Hf5Ga3 intermetallic in #193, biaxial ε∥ = -0.8%, (0001) plane | SevenNet-0 (machine-learned potential) | V/N: 19.7 Å^3/atom [expt.: unstrained Hf5Ga3 (P63/mcm): volume = 19.48 Å³/atom (diffraction)]
gallium vanadate in #65 | r2SCAN | V/N: 9.8 Å^3/atom
niobium chromium aluminum carbide Nb3CrAl2C2 in #156 | r2SCAN | V/N: 13.7 Å^3/atom
lithium lutetium sulfide LiLuS2 in #166, biaxial ε∥ = -4.5%, (0001) plane | HSE06 | V/N: 18.2 Å^3/atom
SbScSe3 in #11, biaxial ε∥ = +1.6%, (001) plane | rVV10 | V/N: 27.6 Å^3/atom
scandium platinum telluride Sc6PtTe2 in #189 | r2SCAN | V/N: 22.2 Å^3/atom
CoAgAl5 intermetallic in #160 | r2SCAN | V/N: 15.0 Å^3/atom
Ca3ScPt4 intermetallic in #123 | r2SCAN | V/N: 20.0 Å^3/atom
C7H12Cl6N6O6 in #5, at a pressure of 2 GPa | rVV10 | V/N: 10.8 Å^3/atom [expt.: C7H12Cl6N6O6 (C2) at ambient pressure: volume = 12.30 Å³/atom (295 K, diffraction)]
CdZn2STe2 in C222, -2% biaxial strain in the (001) plane | LDA | V/N: 23.1 Å^3/atom
dicalcium ruthenate in #64, at a pressure of 8 GPa | PBEsol (remark: doubtful) | V/N: 11.6 Å^3/atom [expt.: Ca2RuO4 (Pbca) at ambient pressure: volume = 12.69 Å³/atom (diffraction)]
cadmium bismuth sulfide CdBi2S4 in #166, ε_[1-100] = +0.75%, uniaxial | PBEsol+D3(BJ) | V/N: 22.8 Å^3/atom